{"compound": "Cs2MgGe3Se8", "space_group": "P212121", "method": "B3LYP", "remark": "it relaxed far from the starting structure", "formation energy from the elements [eV/atom]": -0.85}
{"compound": "Li2WO3(TeO3)", "space_group": "P21/c", "method": "AM05", "cell volume per atom [A^3/atom]": 12.3, "measured": "volume 12.21 Å³/atom (293 K, diffraction)"}